Simulation summary

According to AMSET without the carriers' screening of phonons (r2SCAN's bands fitted to HSE06's, with spin-orbit coupling), Sb$_2$Te$_2$S in R$\bar{3}$m has an n-type Seebeck coefficient S (10¹⁹ cm⁻³, 900 K, AMSET) of -191 uV/K and an electron POP scattering rate at 900 K (undoped crystal) of 86.5 per ps.

At the r2SCAN meta-GGA level, BeCdSn$_2$As$_4$ in I$\bar{4}$ shows a lattice thermal conductivity along the a axis at 300 K from the Boltzmann transport equation with r2SCAN of 13.02 W/(m K), a κ$_L$ along b at 300 K (r2SCAN, phonon BTE) of 13.02 W/(m K), a r2SCAN BTE lattice thermal conductivity along c at 300 K of 11.17 W/(m K), a cutoff MFP giving half of the total lattice thermal conductivity at 300 K by the BTE with the r2SCAN meta-GGA of 187.4 nm, an isotopically pure average lattice thermal conductivity at 300 K (r2SCAN, BTE) of 12.90 W/(m K) and a four-phonon contribution to the total scattering rate of heat-carrying phonons at 300 K (BTE, r2SCAN) of 12.9 %.

According to r2SCAN meta-GGA, BaV$_2$O$_6$ (barium metavanadate) in Pbcn has an average volume per atom of 13.4 Å3/atom.

According to HSE06 hybrid DFT, AlPO4 in I-4 has a computed band gap of 7.81 eV. Experiment gives AlPO4 (phase not stated) an optical gap of 8.1 eV.

According to Boltzmann equation in r2SCAN, HfSi$_2$O$_6$ in C2/c has a Wigner coherence term as a fraction of the total lattice thermal conductivity at 300 K (r2SCAN, Boltzmann transport) of 2.71 %, a ratio of κ$_L$ in the most conductive direction to that in the least conductive at 300 K (Boltzmann transport, r²SCAN) of 1.56, a lattice contribution to the thermal conductivity along the least conducting axis at 300 K, calculated by solving the BTE with the r²SCAN functional of 8.83 W/(m K), an average relative linewidth ⟨Γ/ω⟩ at 300 K from the r2SCAN phonon Boltzmann equation of 1.10 %, a BTE-calculated mean phonon thermal conductivity κ$_{ph}$ at 300 K using the r²SCAN functional of 10.77 W/(m K) and a mean phonon thermal conductivity κ$_{ph}$ at 300 K and 20 nm grain size calculated with the r2SCAN functional of 4.15 W/(m K).

At the a photodiode's simulation (drift-diffusion, with HSE06's gap and AMSET on r2SCAN's bands) level, Ba$_7$SiN$_6$ in Pbcn shows a photodiode f$_{3dB}$ of 2.32 GHz, a product of 3 dB bandwidth and QE of 2.32 GHz, a photodiode saturation current density of 309.8 A/cm² and a quantum efficiency at a wavelength of 355 nm of 100 %.

According to DD-r2SCANH, titanite-type CaAlSiO$_4$F has an offset of the lowest direct gap above the band gap computed with DD-r²SCANH of 0.00 eV.

According to r2SCAN meta-GGA, the (011) facet of BaYCuTe$_3$ in Cmcm has a surface energy of 0.37 J/m².

At the DFT (PBEsol) level, Co$_3$Sn$_2$ in Pnma shows a magnetic moment of 0.00 μB/atom.

According to HSE06 hybrid DFT, LiSmMo$_2$O$_8$ (lithium samarium double molybdate) in P2/c has a density of 5.29 g/cm^3.

According to r2SCAN meta-GGA, the (311) surface of Sc2ZnSi2 in C2/m has a WF of 3.90 eV.

According to r2SCAN meta-GGA, Zr5ZnSb3 in P63/mcm has a computed band gap of 0.00 eV.

According to an optimally tuned hybrid (PBE-based, with a spin-orbit correction), CdSb-type zinc monoarsenide has a computed energy difference ΔE$_g$ between the smallest direct and fundamental band gaps using the optimally tuned (OT) hybrid of 0.45 eV.

According to r2SCAN meta-GGA, the (110) facet of MnBe$_3$ in P4/mmm has a surface energy of 2.69 J/m².

At the r2SCAN meta-GGA level, orthorhombic antiperovskite Ca$_3$GeO in Pnma shows an average volume per atom of 20.9 Å3/atom. Experiment gives Ca3GeO (Pnma) a volume of 21.12 Å³/atom (diffraction).

According to r2SCAN meta-GGA, Zn3BeS4 in I-42m has a percentage of the positive CTE contribution offset by negative-Grüneisen modes at 300 K (r2SCAN) of 3 %, an orientationally averaged coefficient of linear thermal expansion α$_L$ at 300 K from fully quasiharmonic r²SCAN calculations of 7.5 10⁻⁶/K and a r2SCAN mismatch in average coefficient of linear thermal expansion at 300 K against a target of 17 × 10⁻⁶/K of 9.7 10⁻⁶/K.

At the r2SCAN+rVV10 level, monoclinic tantalum(IV) telluride in C2/m shows a magnetic moment of 0.00 μB/atom.

At the r2SCAN+rVV10 level, Sc$_3$Te$_2$S$_2$ in C2/m shows a magnetic moment of 0.00 μB/atom.

At the r2SCAN meta-GGA level, CsMgH$_3$ in R$\bar{3}$m shows a r2SCAN electronic dielectric constant of 3.38.

According to r2SCAN meta-GGA, cubic ruthenium diselenide has a magnetic moment of 0.00 μB/atom.

According to r2SCAN with the gap of HSE06, with independent particles, SrZnOTe in P6$_3$mc has a largest principal refractive index at 532 nm of 2.60.

At the r2SCAN+rVV10 level, MgBeTe$_2$ in I$\bar{4}$2d shows a Debye-averaged speed of sound of 2.53 km/s, a maximum speed of sound in any direction of 4.51 km/s, a minimum acoustic velocity v$_{min}$ over all propagation directions of 1.80 km/s, a Z$_{ac}$ (polycrystalline) of 18.6 MRayl and a κ$_{min}$ (Cahill, 300 K) of 0.51 W/(m K).

At the r2SCAN+DMFT at 600 K with no U on the anions, paramagnetic, from the conductivity under 0.5 eV level, SmTi4N6 in Cmcm shows a plasma energy ħω_p from σ$_1$(ω) below 0.5 eV in dynamical mean-field theory of 2.61 eV.

According to r2SCAN with independent particles and HSE06's gap, at long wavelengths, chalcopyrite silver thioaluminate has a long-wavelength birefringence in the independent-particle approximation of 0.055 and an index of refraction n(λ → ∞) at the independent-particle level of 2.26. Experiment gives it a refractive index of 2.3 (chalcopyrite).

According to HSE06 hybrid DFT, Cu$_2$CdSiSe$_3$S in Pmn2$_1$ has a computed band gap of 1.82 eV.

At the r2SCAN meta-GGA level, the (211) surface of NiZn4 in I4/m (no spin) shows a surface energy of 1.28 J/m².

According to strained cells' stresses (r2SCAN+rVV10), BiRhTe in P213 (temperature: 600, carriers: electrons, doping: 19) has an input longitudinal modulus for the AMSET calculation of 190 GPa.

According to r2SCAN+rVV10, CdSn$_2$As$_2$ in R$\bar{3}$m has an E$_f$ of 0.03 eV atom⁻¹.

At the r2SCAN meta-GGA level, Ti2CSe in P63/mmc shows a density of 5.78 g/cm^3, a formation energy with respect to competing phases of -72 meV atom⁻¹, an E$_{coh}$ of 6.10 eV atom⁻¹ and a D(E$_F$) of 0.28 per eV per atom.

According to r2SCAN meta-GGA, Y$_2$AlS in Cmcm has an average volume per atom of 23.1 Å3/atom.

According to r2SCAN with the coupling to phonons, Ni4Si in I4/m has a linear specific heat coefficient at the r2SCAN level of 11.45 mJ/(mol K²).

According to r2SCAN meta-GGA, the (100) surface of Rb2Sn3O7 in Pnma has a surface energy of 0.75 J/m².